First-principles data

* Bi2SnPb (R3m): PBE+D3(BJ) cell volume per atom 42.9 Å³/atom
* BiSnSbTe4, 2D form: HSE06@PBE calculated Eg 0.93 eV
* IrRu2 (P-3m1): PBE mass density 15.55 g cm⁻³, average nearest-neighbour interatomic distance 2.670 Å, cell length a 2.705 Å, cell parameter along the c axis 6.647 Å, average distance from the Ir site to its 12 nearest neighbors 2.723 Å
* Mg3SSe2 (P3m1): PBE incompressibility 48 GPa
* perovskite-type Rh3GdB, -3.6% strain along [001], no Poisson relaxation: PBEsol average nearest-neighbour interatomic distance 2.213 Å, shortest Rh–X distance (X in the first shell) 2.007 Å, distance from rhodium to the furthest atom in its first coordination sphere 2.081 Å
* In7Au4Sb (Amm2), at a pressure of 3 GPa: PBEsol cell length a 4.588 Å, b 9.184 Å, cell parameter along the c axis 12.92 Å, mass density 10.45 g cm⁻³, average nearest-neighbour interatomic distance 2.787 Å, shortest Sb–X distance (X in the first shell) 2.813 Å
* ZrSnS4, sheet, +0.8% uniaxial strain in its plane, at right angles to a shortest lattice vector: PBEsol calculated Eg 0.19 eV
* InGa4As5 (R3m): GFN1-xTB (tight binding) cell volume per atom 24.2 Å³/atom
* ZnCd2MgS4 (P3m1), (0001) plane strained biaxially by +0.5%: PBEsol (remark: without LO-TO splitting) highest optical phonon frequency at Γ 371 1/cm
* W5Ge4Si6 (Cm), (001) plane strained biaxially by -2%: r2SCAN density of states N(E) averaged over approximately EF ± 0.4 eV 0.139 states/eV per atom
* InAlO3 (R3c), -0.5% biaxial strain in the (11-20) plane: MACE-MPA-0+D3(BJ) (machine-learned potential) strain energy per atom 0.487 meV atom⁻¹, mean in-plane stress σ∥ (positive = tensile) -1.530 GPa
* NbScCS (R3m): PBEsol density of states N(E) averaged over approximately EF ± 0.2 eV 0.307 states/eV per atom, mean Fermi velocity ⟨vF⟩ 3.240 10⁵ m/s
* anti-CdI2-type dititanium oxide, (0001) plane strained biaxially by -3%: PBE εzz (z normal to the (0001) plane) 2.095 %
* Ca3HfTi2O9 (P-3m1): PBEsol heat of formation -3.26 eV per atom
* Zn7S6Se (Imm2): LAK orientationally averaged effective hole mass (harmonic average) 0.506 m0
* Mo3WS6Se2 (P3m1), (0001) plane strained biaxially by +1%: PBE+D3(BJ) cell length a 3.212 Å, cell parameter along the c axis 24.38 Å, mass density 6.268 g cm⁻³, average nearest-neighbour interatomic distance 2.431 Å, shortest S–X distance (X in the first shell) 2.405 Å, distance from sulfur to the furthest atom in its first coordination sphere 2.415 Å
* Ga2InSc3N6 (P3m1), under biaxial strain of -3.6% in the (0001) plane, other dimensions fixed: PBEsol mean in-plane stress σ∥ (positive = tensile) -22.90 GPa
* Mn2SeTe (C222): PBEsol net magnetization 0.00 μB/atom
* RbZn4As3 (P4/mmm): PBEsol+D3(BJ) (remark: doubtful: it includes the strain energy of another functional's geometry) heat of formation -0.22 eV per atom
* Ta2NbVO10 (Pm), at 3 GPa: GLLB-SC calculated minimum direct band gap 3.059 eV
* tantalum (Im-3m): LDA cell volume per atom 17.2 Å³/atom; vs experiment: volume = 18.01 Å³/atom (diffraction)
* Mg4Se3Te (Cm), (001) plane strained biaxially by -1.5%: PBEsol strain energy per atom 2.341 meV atom⁻¹, mean in-plane stress σ∥ (positive = tensile) -0.890 GPa
* Sn2SSe (R-3m), -0.5% biaxial strain in the (11-20) plane: PBE strain energy per atom 0.442 meV atom⁻¹, mean in-plane stress σ∥ (positive = tensile) -0.522 GPa
* aluminum arsenide: PBEsol+D3(BJ) calculated Eg 1.37 eV; vs experiment: band gap = 2.16 eV
* MoZrTe4 (P2/m): rev-vdW-DF2 cell volume per atom 26.7 Å³/atom
* copper gallium sulfide (P4/mmm), uniaxially strained by +3% along [001]: CHGNet 0.3.0 (machine-learned potential) lowest optical phonon frequency at Γ (imaginary shown as negative) -215.4 1/cm
* δ-TiH2 (Fm-3m): PBEsol density of states N(E) averaged over approximately EF ± 0.2 eV 0.566 states/eV per atom, mean Fermi velocity ⟨vF⟩ 1.933 10⁵ m/s
* ZrFe6Ge6 (P6/mmm): PBEsol density of states N(E) averaged over approximately EF ± 0.4 eV 1.001 states/eV per atom, degree of spin polarisation around EF -38.88 %, largest on-site spin moment 1.352 Bohr magnetons; vs experiment: ordered moment = 1.96 μB (for Fe, 2 K, powder neutron diffraction)
* RuZrSiN (R3m): LDA heat of formation -0.60 eV per atom
* palladium, under biaxial strain of +2% in the (001) plane, other dimensions fixed: MEAM (force field) strain energy per atom 13.94 meV atom⁻¹, mean in-plane stress σ∥ (positive = tensile) 7.164 GPa
* BeCuCl4 (P-4m2): PBE+D3(BJ) mass density 2.862 g cm⁻³, average nearest-neighbour interatomic distance 2.148 Å, cell length a 3.381 Å, cell parameter along the c axis 10.88 Å, average distance from the Be site to its 4 nearest neighbors 2.060 Å
* AlFe2B2 (Cmmm), (001) plane strained biaxially by +0.8%: PBE density of states N(E) averaged over approximately EF ± 0.2 eV 0.411 states/eV per atom, degree of spin polarisation around EF -8.76 %, largest on-site spin moment 1.337 Bohr magnetons, strain energy per atom 1.644 meV atom⁻¹, mean in-plane stress σ∥ (positive = tensile) 3.440 GPa; vs experiment: unstrained AlFe2B2 (orthorhombic AlFe2B2 type, Cmmm): ordered moment = 1 μB (powder, for Fe, magnetometry)